First-principles data

Experimentally, Ti (P63/mmc) has a Poisson's ratio of 0.32 (298 K), a transverse speed of sound of 3.165 km/s (polycrystal, 298 K, ultrasonic) and a Debye temperature of 430 K (approximate). Experimentally, Ti (phase not stated) has a longitudinal speed of sound of 6070 m/s (polycrystal, 293 K, isotropic, unbounded solid).
Q: What does GGA-PBEsol give for Ti (Fm-3m)?
A: The elastic constant C44 is 59.81 GPa, the Poisson's ratio (Hill average) is 0.351, the longitudinal speed of sound in a polycrystal is 5.890 km/s, the transverse speed of sound in a polycrystal is 2.819 km/s and the elastic Debye temperature is 369.4 K.

Q: What does SevenNet-0 (machine-learned potential) give for Tl2CO3 (C2/m) (+4.5% biaxial strain in the (010) plane) (remark: doubtful: it relaxed to a cell whose proportions differ from the given one's by over 8%)?
A: The energy relative to the unstrained cell is 5.819 meV/atom and the mean in-plane stress, positive in tension is 0.980 GPa.

Q: What does DFT-LDA give for ordered RbO₃I₀.₅Br₀.₅ (R3m, #160)?
A: The volume is 17 Å³/atom.

In the lab, unstrained SnSe2 (P-3m1) shows a = 3.811, c = 6.141 Å (diffraction). In the lab, unstrained SnSe2 (trigonal, P-3m1) shows a density of 6.01 g/cm³.
Task: estimate the PBE+D3(BJ) result for 1T-tin diselenide (P3̄m1, #164) (biaxial ε_∥ = +2.4%, (0001) plane).
Answer: lattice constant a 3.927 Å, lattice constant c 5.816 Å, density 5.916 g/cm³, mean distance to the nearest neighbour 2.753 Å, shortest distance from Sn to its first shell of neighbours 2.753 Å and longest distance from Sn to its first shell of neighbours 2.753 Å

Q: What does GGA-PBEsol give for Cd₃PbS₄ (R3m, #160)?
A: The energy of formation is -0.5 eV/atom.

Q: What does r²SCAN give for a nanosheet of W₃S₅Se (+1.5% uniaxial strain along the shortest lattice vector)?
A: The energy relative to the unstrained cell is 2.781 meV/atom and the uniaxial stress, positive in tension is 2.031 N/m.

Task: estimate the GGA-PBE result for GeAs₂S₂Te₂ (I4̄m2, #119) (remark: doubtful: it includes the strain energy of another functional's geometry).
Answer: energy of formation 0.1 eV/atom

As measured, SrZrO3 (Pm-3m) has a = 4.154 Å (cubic perovskite, high-temperature phase, stable above 1360 K) and a density of 5.48 g/cm³ (cubic perovskite, pycnometry).
Q: What does GGA-PBE give for cubic perovskite SZO?
A: The lattice constant a is 4.175 Å, the density is 5.176 g/cm³ and the mean distance to the nearest neighbour is 2.260 Å.

Task: estimate the GGA-PBE result for Al₂YIn₃N₆ (Cm, #8).
Answer: volume 14 Å³/atom

Task: estimate the PET-OMat-S (machine-learned potential) result for SnNiCuAg (Pmm2, #25) (ε_[001] = +3%, uniaxial).
Answer: volume 16 Å³/atom

Task: estimate the PBE+D3(BJ) result for ordered W₀.₅Mo₀.₅S₁.₅Te₀.₅ (P3m1, #156) (+3% biaxial strain parallel to (0001), zero out-of-plane strain) (remark: doubtful: the gap is so narrow that the bands may be crossed or inverted).
Answer: calculated band gap 0.1 eV

Q: What does PET-OMat-S (machine-learned potential) give for Fe₂RuBiO₆ (R3, #146)?
A: The lowest optical phonon at the zone centre (negative if imaginary) is 105.6 cm⁻¹.

Q: What does SevenNet-0 (machine-learned potential) give for NiPtFe₂ (P3m1, #156)?
A: The energy of formation is 0.1 eV/atom.

Task: estimate the HSE result for TaNbO5 (I4mm).
Answer: calculated band gap 2.7 eV

Task: estimate the TPSS result for Al₃NiCo₂ (P3̄m1, #164).
Answer: calculated band gap 0.0 eV

As measured, Pd2SrP2 (I4/mmm) has a = 4.241, c = 9.719 Å.
Q: What does r²SCAN give for Pd₂SrP₂ (I4/mmm, #139)?
A: The density is 6.818 g/cm³, the mean distance to the nearest neighbour is 2.532 Å, the lattice constant a is 4.249 Å, the lattice constant c is 9.778 Å and the mean distance from the P site to its 5 nearest neighbours is 2.451 Å.

Task: estimate the GGA-PBE result for MgZn4O5 (Cm) (-2.4% biaxial strain in the (100) plane).
Answer: longest distance from Zn to its first shell of neighbours 2.000 Å and strain normal to the (100) plane 2.535 %

Q: What does PET-OMat-S (machine-learned potential) give for Ti8C5 (R-3m) (-3.6% biaxial strain in the (0001) plane)?
A: The volume is 12 Å³/atom.

Q: What does GGA-PBE give for ZnPbSe₂ (P3m1, #156) (1 GPa)?
A: The hole mass (harmonic mean over directions) is 0.465 m_e.

Task: estimate the GGA-PBE result for HfSiC2 (P3m1).
Answer: energy of formation -0.2 eV/atom

Q: What does GGA-PBE give for marcasite-type RuAs2 (Pnnm)?
A: The lowest optical phonon at the zone centre (negative if imaginary) is 125.6 cm⁻¹.

Q: What does GGA-PBEsol give for ScLaSi2O7 (C2)?
A: The calculated smallest direct gap is 4.944 eV.

Task: estimate the PET-OMat-S (machine-learned potential) result for GaSc₂N₃ (I4/mmm, #139).
Answer: elastic constant C44 145.1 GPa, Poisson's ratio (Hill average) 0.220, longitudinal speed of sound in a polycrystal 8.472 km/s, transverse speed of sound in a polycrystal 5.076 km/s and elastic Debye temperature 750.2 K

Q: What does GGA-PBE give for Ruddlesden–Popper Nb₂SrLi₂O₇ (I4/mmm, #139) (uniaxial strain ∥ [001]: +1.5%, transverse dimensions constant)?
A: The mean electron mass is 0.42 m_e.